DFT results

According to DFT (r2SCAN), neutral antisite scandium on the platinum sublattice (site 2 of 3) in La2ScPt4Ga3 (space group No. 115) (30-atom cell) has a density of states within about 0.4 eV of the Fermi level of 0.637 states/eV per atom. According to DFT (PBEsol), a (100)-oriented SrCuGe surface (space group No. 109) (8.6 Å film) has a surface energy of 1.00 J/m². According to DFT (PBEsol), a neutral tellurium vacancy (next to 2 Hf and 1 Zr) in a sheet of ordered Hf0.5Zr0.5STe (36-atom cell, from the pure elements) has a formation energy of 1.98 eV. According to MS-PBEl, Y2Sc6O (space group Fm-3m) has a density of states within about 0.4 eV of the Fermi level of 1.464 states/eV per atom. At the AM05 level, a neutral N interstitial in PdAl5 (space group I4/mcm) (48-atom cell) shows a density of states within about 0.4 eV of the Fermi level of 0.268 states/eV per atom. According to r2SCAN+D3(BJ), a (11-20)-oriented Cd2HgSe2Te surface (space group No. 156) (4.4 Å film) has an ionization potential of 5.64 eV. At the DFT (r2SCAN) level, a (100)-oriented Mg7InSn2 surface (space group No. 139) (7.2 Å film) shows a surface energy of 0.65 J/m². At the mBEEF level, Au substituting for Li in Li3BaNb4O12 (space group Im-3) (1 in 6) shows a density of states within about 0.4 eV of the Fermi level of 0.147 states/eV per atom. According to DFT (PBEsol), a (100)-oriented ZrPd5Ag2 surface (space group No. 139) (4.0 Å film) has a work function of 4.74 eV. At the v2-sregTM level, a (100)-oriented ordered Rb0.5Li0.5Cl surface (space group No. 129) (11.8 Å film) shows an electron affinity of 1.44 eV. At the HSE12s level, a two-dimensional crystal of BaPb2C2O6F2 (space group No. 166) (3 layers) shows an electron affinity of 1.05 eV. At the DD-r2SCANH level, BeCd3Te4 (space group No. 215) shows a computed band gap of 2.24 eV. According to hybrid DFT (HSE06), a neutral silver vacancy (next to 4 Ag, 4 Au and 4 Mg) in Mg2Au3Ag4 (space group No. 12) (36-atom cell) has a density of states within about 0.4 eV of the Fermi level of 0.249 states/eV per atom. At the DFT (r2SCAN) level, TiIrCo6 (space group No. 123) (remark: doubtful) shows a density of states within about 0.4 eV of the Fermi level of 0.838 states/eV per atom, a spin polarisation near the Fermi level of -57.70 % and a largest spin moment on one atom of 1.882 μB. At the r2SCAN+D3(BJ)-ATM level, H substituting for O (2-fold site) in InSeO3F (space group P21/m) (1 in 12) (remark: doubtful) shows a computed widest gap near the Fermi level of 1.583 eV. At the r2SCAN+SOC level, Au6CuAgSn6 (space group R3) shows a volume of 22.7 Å³ per atom. According to hybrid DFT (HSE06), a neutral carbon vacancy (site 3 of 3) in NbSi4C5 (space group No. 119) (50-atom cell, from the pure elements) (remark: doubtful: it includes the strain energy of another functional's geometry) has a formation energy of 0.10 eV. According to TASK, a (010)-oriented Sr2HfPbO6 surface (space group No. 14) (5.9 Å film) has an ionization potential of 5.10 eV. According to hybrid DFT (HSE06), a (11-20)-oriented surface of magnesium carbodiimide (MgCN2) (space group No. 166) (9.8 Å film) has a mean distance to the nearest neighbour of 1.444 Å, a distance between the film's outermost nuclei of 8.280 Å and a shortest distance between two atoms of 1.215 Å. Experimentally, Ag2GeS3 (Cmc21) has a volume of 22.06 Å³/atom (diffraction). According to DFT (r2SCAN), Ag2GeS3 (space group No. 14) has a volume of 22.7 Å³ per atom. According to DFT (r2SCAN), a calcium atom occupying a tin lattice site in L12 Ni3Sn (space group No. 221) (1 in 8) has a density of states within about 0.4 eV of the Fermi level of 0.860 states/eV per atom. At the DFT (r2SCAN) level, a gallium atom occupying a cadmium lattice site in ordered Mg0.75Cd0.25S (space group No. 215) (1 in 8) shows a lattice constant a of 5.713 Å, a mean distance from the doped site to its 4 nearest neighbours of 2.485 Å and a change in volume per atom of -0.069 %. At the hybrid DFT (HSE06) level, a niobium atom occupying a nickel lattice site in B2 nickel monoaluminide (space group No. 221) (1 in 16) shows a density of states within about 0.4 eV of the Fermi level of 0.337 states/eV per atom. At the DFT (r2SCAN) level, a boron atom occupying a copper lattice site in SrCu2O2 (space group No. 141) (25% B) (remark: doubtful: the cell's symmetry or starting geometry may have kept it from a lower structure) shows a computed gap between filled and empty levels of 0.000 eV.